Computed values

When Ca2TeCl2 (P-3m1) is calculated with r²SCAN+rVV10, the energy of formation is -2.4 eV/atom.
When Hf2Pt3Mn3 (Pmmm) is calculated with PBEsol, the energy of formation is -0.6 eV/atom.
When wurtz-stannite Cu$_{2}$HgSiSe$_{4}$ is calculated with TPSS (remark: doubtful: it includes the strain energy of another functional's geometry), the energy of formation is -0.2 eV/atom.
When Ba6MgAu (I4/mmm) is calculated with r2SCAN, the energy of formation is -0.2 eV/atom.
When Ru$_{2}$Pt$_{7}$ (P$\bar{3}$1m, No. 162) is calculated with AM05, the energy of formation is 0.0 eV/atom.
We ran HSE06 on Ba4SrMgN2Bi2 (Cmmm) and found that its energy of formation is -0.8 eV/atom.
We ran SevenNet-0 (machine-learned potential) on TiNi$_{4}$Al$_{5}$ (P4/mmm, No. 123) and found that its energy of formation is -0.6 eV/atom.
We ran LDA on PtPdTe$_{3}$Se (P3m1, No. 156) and found that its energy of formation is -0.3 eV/atom.
We ran SG4 on TaNbW$_{2}$ (Pmmm, No. 47) and found that its energy of formation is -0.1 eV/atom.
When Cs2PdF3Br (Amm2) is calculated with PBEsol, the energy of formation is -2.0 eV/atom.
When K3NaNb4O12 (Im-3m) is calculated with r2SCAN, the energy of formation is -2.8 eV/atom.
When CrPt$_{5}$ (P4/mmm, No. 123) is calculated with optB86b-vdW (remark: doubtful: it includes the strain energy of another functional's geometry), the energy of formation is -0.1 eV/atom.
When MgPb4S5 (R-3m) is calculated with SCAN+rVV10 (remark: doubtful: it includes the strain energy of another functional's geometry), the energy of formation is -0.8 eV/atom.
We ran r²SCAN+rVV10 on HfVS$_{2}$Se$_{2}$ (P$\bar{3}$m1, No. 164) and found that its energy of formation is -1.3 eV/atom.
When Au2GaLuBa2Te6 (#12) is calculated with PBEsol, the energy of formation is -0.9 eV/atom.
When SrRuAs (P4/nmm, No. 129) is calculated with rVV10, the energy of formation is -0.6 eV/atom.
We ran PBEsol on LaZnAl2Ge (I4mm) and found that its energy of formation is -0.5 eV/atom.
We ran PBEsol on Lu$_{3}$HfN$_{4}$ (Cmmm, No. 65) and found that its energy of formation is -2.0 eV/atom.
We ran optPBE-vdW on AuAlTe2 (I-42d) and found that its energy of formation is -0.3 eV/atom.
When B2 InTe is calculated with PET-MAD-S 1.6 (machine-learned potential), the energy of formation is -0.1 eV/atom. Experiment gives InTe (I4/mcm) a formation enthalpy of -17.2 kcal/mol, or -0.373 eV/atom (298 K).
When VWIn (P3m1, No. 156) is calculated with PBEsol, the energy of formation is 0.2 eV/atom.
When PbB2SnO6 (R-3) is calculated with MACE-MPA-0 (machine-learned potential), the energy of formation is -2.1 eV/atom.
We ran HSE06 on LaYMgAl (P4mm, No. 99) (remark: doubtful: it includes the strain energy of another functional's geometry) and found that its energy of formation is -0.3 eV/atom.
When TaW$_{2}$CN$_{2}$ (P3m1, No. 156) is calculated with PET-OMat-S (machine-learned potential), the energy of formation is -0.5 eV/atom.
When Sc$_{3}$PtNi$_{2}$ (P4/mmm, No. 123) is calculated with LDA, the energy of formation is -0.8 eV/atom.
We ran PBEsol on Cu$_{2}$NiSn (R3m, No. 160) and found that its energy of formation is 0.0 eV/atom. In experiments on Cu2NiSn (alloy, Fm-3m), the formation enthalpy is -56.39 kJ/mol (298 K, tin solution drop calorimetry).
When LaY$_{2}$Co$_{4}$Pb$_{2}$ (C2/m, No. 12) is calculated with SevenNet-l3i5 (machine-learned potential), the energy of formation is -0.2 eV/atom.
When MoAl$_{12}$ (Im$\bar{3}$, No. 204) is calculated with HSE06 (remark: doubtful: it includes the strain energy of another functional's geometry), the energy of formation is -0.1 eV/atom.
When WPd$_{9}$Au$_{2}$ (I4/mmm, No. 139) is calculated with MACE-MPA-0 (machine-learned potential), the energy of formation is -0.1 eV/atom.
When C20H10F8O4 (P-1) is calculated with rVV10, the energy of formation is -0.6 eV/atom.
When U$_{2}$CoC$_{2}$ (I4/mmm, No. 139) is calculated with PBEsol, the energy of formation is -0.2 eV/atom.
When Ti$_{5}$Sb (Cmmm, No. 65) is calculated with r2SCAN, the energy of formation is -0.3 eV/atom.